DFT results

Within r²SCAN, IrMgLiO4 in Imma, no. 74 is found to have a density of 6.22 g/cm³, an energy above competing phases of 22 meV/atom and a cohesive energy of 4.86 eV/atom. Within r2SCAN+rVV10, ScHgRbF6 in Amm2, no. 38 is found to have a formation energy of -3.1 eV/atom. BaMoP2O8 in C2/m, no. 12 was studied in r²SCAN, where its largest atomic moment equals 1.06 μB, its magnetisation equals 0.00 T and its lead of parallel spins over the best other order equals -5 meV per magnetic atom. When it is measured, the ordered moment is 1.42 μB (for Mo, with a calculated covalent form factor, at 1.5 K, by neutron diffraction, on a powder). InNi3H in Pm-3m, no. 221 was studied in r²SCAN, where its density equals 9.35 g/cm³, its energy above competing phases equals -49 meV/atom, its cohesive energy equals 3.88 eV/atom and its states at Fermi level equals 0.19 per eV per atom. Pd5Rh4Ti2Mg in P4/mmm, no. 123 was studied in r²SCAN, where its shear modulus equals 91 GPa and its Young's modulus equals 237 GPa. Within r²SCAN, CuCrO2 in P63/mmc is found to have a formation energy of -1.8 eV/atom. In experiments on CuCrO2 (delafossite 3R, R-3m), the formation enthalpy is -670.8 kJ/mol (powder, 298 K, third-law analysis of literature emf data with measured heat capacity). Within r2SCAN+rVV10, glaserite-type V2ScK3O8 is found to have a formation energy of -2.8 eV/atom. Within r²SCAN, Lu2NbO6H in Pc, no. 7 is found to have a density of 7.98 g/cm³, an energy above competing phases of 26 meV/atom and a cohesive energy of 6.61 eV/atom. Within HSE, RbCsP3 in Fmmm, no. 69 is found to have a theoretical band gap of 1.4 eV. FeMn2VB in Cmcm, no. 63 was studied in r²SCAN, where its volume equals 11 Å³/atom. AlPt2IrMg2 in P4mm, no. 99 was studied in the learned potential PET-MAD, at its own relaxed structure and not DFT's, where its volume by a learned potential equals 14.83 Å³ per atom, its formation energy by a learned potential equals -0.931 eV per atom and its energy above rivals by a learned potential equals 36 meV per atom. Eu2Cs2OTe2 in I4/mmm, no. 139 was studied in r2SCAN+rVV10 (remark: the magnetic order is undecided), where its net magnetic moment equals 2.0 μB/atom. K2FeS2F in P-3m1 was studied in r²SCAN, where its formation energy equals -1.5 eV/atom. Within r2SCAN+U+rVV10, MnBr2 in P42/nmc is found to have a largest atomic moment of 4.41 μB, a magnetisation of 0.00 T and a lead of parallel spins over the best other order of -39.5 meV per magnetic atom. In experiments on MnBr2 (CdI2 type, P-3m1), the ordered moment is 5 μB (for Mn). GdRuPO in P4/nmm was studied in GGA-PBE, where its volume equals 16 Å³/atom. Within r²SCAN, Hg3K2O4 in C2/m, no. 12 is found to have a formation energy of -0.8 eV/atom. Within r²SCAN, TiScO3 in R3c, no. 161 is found to have a density of 4.24 g/cm³, an energy above competing phases of 52 meV/atom, a cohesive energy of 6.91 eV/atom and a states at Fermi level of 0.16 per eV per atom. Within r²SCAN, V3MgO6 in R3, no. 146 is found to have a volume of 10 Å³/atom. NiKO2 in P4_12_12, no. 92 was studied in r2SCAN+U, where its largest atomic moment equals 1.80 μB, its magnetisation equals 0.00 T and its lead of parallel spins over the best other order equals -205.8 meV per magnetic atom. Within r²SCAN, TcMgH8 in P-1, no. 2 is found to have a net magnetic moment of 0.0 μB/atom. Within HSEsol, ScZn3RbS5 in R3m, no. 160 is found to have a net magnetic moment of 0.0 μB/atom. CuBa2F6 in Cmce, no. 64 was studied in r²SCAN, where its volume equals 15 Å³/atom. Measurements on it find a volume of 15.09 Å³/atom (diffraction). ZrCu2Te3 in C2/m, no. 12 was studied in r²SCAN, where its net magnetic moment equals 0.0 μB/atom. In2SrAs2 in P6_3/mmc, no. 194 was studied in GGA-PBE, where its density equals 5.29 g/cm³, its energy above competing phases equals -41 meV/atom, its cohesive energy equals 3.06 eV/atom and its states at Fermi level equals 0.004 per eV per atom. PbBi2O4Cl in P4/mmm was studied in HSE06+D3, where its net magnetic moment equals 0.0 μB/atom. Sc2BrCl2 in C2/m, no. 12 was studied in r2SCAN+rVV10, where its density equals 3.43 g/cm³, its energy above competing phases equals 21 meV/atom and its cohesive energy equals 4.42 eV/atom. VBeZnN3 in Cc, no. 9 was studied in G0W0@r2SCAN, where its least direct gap by G0W0 from r2SCAN equals 2.92 eV and its excess of the least direct gap over the band gap by G0W0 from r2SCAN equals 0.38 eV. Ar2K2PtS2 in Cmmm, no. 65 was studied in r²SCAN, where its volume equals 29 Å³/atom. Within r2SCAN+U, Fe4F13 in C2/m, no. 12 is found to have a density of 3.59 g/cm³ and an energy above competing phases of 60 meV/atom. RuCs3O5 in Ibam, no. 72 was studied in r²SCAN, where its theoretical band gap equals 0.7 eV. Within r²SCAN, Sc5Ga3 in I4/mcm (no spin) is found to have a formation energy of -0.6 eV/atom. Experiment gives Sc5Ga3 (P63/mcm) a formation enthalpy of -475 kJ/mol, or -0.616 eV per atom (give or take 0.021, by high-temperature direct synthesis calorimetry). Within r²SCAN, ZrSc2YN4 in I4/mmm, no. 139 is found to have a shear modulus of 162 GPa and a Young's modulus of 387 GPa.